DFT results

- monoclinic Mg₂Mn₃O₈ in C2/m: r²SCAN maximum on-site magnetic moment 2.52 μ_B, saturation magnetisation μ_0M_s 0.00 T, energy gain of the FM state over the most stable alternative spin configuration -11 meV per magnetic atom
- monoclinic MnPt₃O₈ in P2/m: HSE06 maximum on-site magnetic moment 2.63 μ_B, saturation magnetisation μ_0M_s 0.12 T, energy gain of the FM state over the most stable alternative spin configuration -9 meV per magnetic atom
- tetragonal La₃YCr₄O₁₆ in P-4: r2SCAN+U (remark: the magnetic order is undecided) maximum on-site magnetic moment 0.80 μ_B, saturation magnetisation μ_0M_s 0.15 T, energy gain of the FM state over the most stable alternative spin configuration 1 meV per magnetic atom
- tetragonal vanadium(III) oxide chloride in I4/m: r2SCAN+U (remark: the magnetic order is undecided) maximum on-site magnetic moment 1.51 μ_B, saturation magnetisation μ_0M_s 0.48 T, energy gain of the FM state over the most stable alternative spin configuration 1 meV per magnetic atom [experiment: VOCl (Pmmn): ordered moment = 1.3 μB (for V, 2 K, neutron powder diffraction)]
- monoclinic Ag₅Mn₄Ga₅CrTe₁₅ in Cm: HSE06 maximum on-site magnetic moment 4.50 μ_B, energy gain of the FM state over the most stable alternative spin configuration -20 meV per magnetic atom
- tetragonal iron tellurate in P4₂/mnm: r2SCAN+U maximum on-site magnetic moment 4.02 μ_B, saturation magnetisation μ_0M_s 0.00 T, energy gain of the FM state over the most stable alternative spin configuration -85 meV per magnetic atom [experiment: ordered moment = 4.35 μB (for Fe, roughly, at 3 K, by neutron diffraction, on a polycrystal)]
- cubic Sr₂AlWO₆ in Fm-3m: r2SCAN+rVV10 maximum on-site magnetic moment 0.45 μ_B, saturation magnetisation μ_0M_s 0.10 T, absolute DOS spin polarization at E_F 100 %, energy gain of the FM state over the most stable alternative spin configuration 31 meV per magnetic atom
- orthorhombic NiGeO₃ in Pnma: r2SCAN+U maximum on-site magnetic moment 1.70 μ_B, saturation magnetisation μ_0M_s 0.00 T, energy gain of the FM state over the most stable alternative spin configuration -5 meV per magnetic atom
- hexagonal MnSi₂CN₂ in P6₃mc: r²SCAN maximum on-site magnetic moment 3.79 μ_B, saturation magnetisation μ_0M_s 0.00 T, energy gain of the FM state over the most stable alternative spin configuration -255.6 meV per magnetic atom
- orthorhombic Dy₃Er₃Pb₂B₂ in Amm2: r²SCAN (remark: 4f moments left out) maximum on-site magnetic moment 0.12 μ_B, saturation magnetisation μ_0M_s 0.07 T, absolute DOS spin polarization at E_F 26 %
- ZrNbSi2P5 in R3m: r2SCAN+D4 (remark: the magnetic order is undecided) maximum on-site magnetic moment 0.13 μ_B, saturation magnetisation μ_0M_s 0.03 T, absolute DOS spin polarization at E_F 60 %
- orthorhombic VRuB₂ in Pmc2₁: r²SCAN (remark: the magnetic order is undecided) maximum on-site magnetic moment 0.47 μ_B, saturation magnetisation μ_0M_s 0.00 T, absolute DOS spin polarization at E_F 0.00 %, energy gain of the FM state over the most stable alternative spin configuration 0.0 meV per magnetic atom